| crystal | space group | method | remark | V/N [Å^3/atom] | measured |
|---|---|---|---|---|---|
| AlFe2Hf2InIrRh | I212121 | HSE12 | - | 15.1 | - |
| Co2FeNi2 | R-3m | MEAM (force field) | - | 11.2 | - |
| Ba8CuGa2 | C2/m | r²SCAN | - | 42.8 | - |
| L12 Pt3Sn | Pm-3m | PBEsol | - | 16.1 | volume = 16.00 Å³/atom (diffraction) |
| Ag4Hf3V3 | Amm2 | HSE06 | - | 17.5 | - |
| Br3ClCs2Mg | Immm | revPBE0 | - | 37.7 | - |
| CTa2 | P-31m | r²SCAN | - | 13.8 | CTa2 (P-3m1): volume = 13.77 Å³/atom (293 K, diffraction) |
| wurtzite AsB | P63mc | PBEsol | - | 13.6 | AsB (F-43m): volume = 13.63 Å³/atom (diffraction) |
| Al3HfSc | C2 | PET-OMat-S (machine-learned potential) | - | 18.8 | - |
| CdI2 | P-3m1 | HSE06+D3 | - | 37.2 | volume = 35.47 Å³/atom (diffraction) |
| Br2ClCs3 | P-3m1 | PET-MAD-S 1.6+D3(BJ) (machine-learned potential) | - | 45.5 | - |
| AtCoO6Pb | P312 | PET-MAD-S 1.6 (machine-learned potential) | - | 13.8 | - |
| C4Mo3Nb | Fmm2 | r²SCAN | - | 10.6 | - |
| kaolinite (Al2H4O9Si2) | - | PET-MAD-S 1.6+D3(BJ) (machine-learned potential) | - | 9.5 | volume = 9.67 Å³/atom (2 K, diffraction) |
| InGa2Y2ScN6 | Amm2 | PBEsol | - | 14.0 | - |
| Cl2OSU | R3m | LDA+U | - | 23.2 | - |
| Mg2PbSe2Sn2Te3 | Immm | HSE06 | - | 28.3 | - |
| Ge2LaRhZn | I-4m2 | PET-OMat-S (machine-learned potential) | - | 19.3 | - |
| Pb5S6Sn | P2/m | PET-OMat-S (machine-learned potential) | - | 26.7 | - |
| RhAl2Cu2 | P4/m | PBEsol | - | 12.8 | - |
| ScSnZn | Pnma | MACE-MPA-0 (machine-learned potential) | - | 20.7 | - |
| Al8As12GaIn3 | Cm | PET-OMAD-S (machine-learned potential) | - | 24.1 | - |
| 2H-AsIn | - | HSE06 | - | 28.5 | AsIn (F-43m): volume = 27.79 Å³/atom (diffraction) |
| Al2Mg2Se5 | P-3m1 | PET-OMAD-S+D3(BJ) (machine-learned potential) | - | 22.0 | - |
| Ga2Al3P5 | Cm | PBEsol | - | 20.3 | - |
| Al2Mg2Se3Te2 | P-3m1 | PBEsol+D3(BJ) | - | 24.5 | - |
| CrHf2N4Ti | I-4m2 | PBEsol | - | 10.3 | - |
| HgZn2SSe2 | P1 | PBEsol | doubtful: it relaxed to a cell whose proportions differ from the given one's by over 8% | 23.1 | - |
| AsPRh | P21 | PBEsol | - | 15.9 | - |
| AlFe6Ga2 | C2/m | PBEsol | - | 12.0 | - |
| Al4Ir3Pt | P4/mmm | PET-MAD-S 1.6 (machine-learned potential) | - | 13.8 | - |
| BiVO4 | Pbcn | HSE06 | - | 13.4 | volume = 13.51 Å³/atom (diffraction) |